Within r2SCAN, RbAuF6 (R-3) is found to have a volume per atom of 16 Å³/atom.

Within PBEsol, Hf4InC2As (P-6m2) is found to have a volume per atom of 16 Å³/atom.

Within HSE06, Cs2ZnSi (Cmcm) ((001) plane strained biaxially by -2%) is found to have a volume per atom of 38 Å³/atom.

Sc2Si4O11 (P-1) (+1.6% uniaxial strain along [100]) was studied in SevenNet-l3i5+D3(BJ) (machine-learned potential), where its volume per atom equals 15 Å³/atom.

Within MACE-MPA-0 (machine-learned potential), U3Si2C2 (I4/mmm) is found to have a volume per atom of 16 Å³/atom.

When Ag3Sn (Pmmn) is measured, the volume is 18.49 Å³/atom (diffraction). Within PBEsol, Ag3Sn (P63/mmc) is found to have a volume per atom of 18 Å³/atom.

Within LDA, PbZnSe2 (I-42d) is found to have a volume per atom of 24 Å³/atom.

CuNbMo14 (Cmmm) (8 GPa) was studied in PBEsol, where its volume per atom equals 15 Å³/atom.

Within rev-vdW-DF2, Zr3HfSe2Te6 (P2/m) ((010) plane strained biaxially by +1.2%) is found to have a volume per atom of 29 Å³/atom.

Experimentally, ScAuSn (F-43m) has a volume of 22.04 Å³/atom (diffraction). Within r2SCAN, ScAuSn (P-6m2) is found to have a volume per atom of 21 Å³/atom.

SbSiSe (P4/nmm) was studied in rev-vdW-DF2, where its volume per atom equals 23 Å³/atom.

As measured, unstrained NbPt3 (P21/m) has a volume of 15.35 Å³/atom (diffraction). α-NbPt3 ((100) plane strained biaxially by +0.5%) was studied in PBEsol, where its volume per atom equals 15 Å³/atom.

HfTi3O8 (C2/m) was studied in MACE-MPA-0 (machine-learned potential), where its volume per atom equals 11 Å³/atom.

Zr3NiGe2Si2 (Pmm2) (15 GPa) was studied in PBEsol, where its volume per atom equals 15 Å³/atom.

NaLiCrO4 (I-4) was studied in PBEsol+U, where its volume per atom equals 15 Å³/atom.

CaLa2Zn6 (P6/mmm) (-0.75% uniaxial strain along [0001]) was studied in r2SCAN, where its volume per atom equals 22 Å³/atom.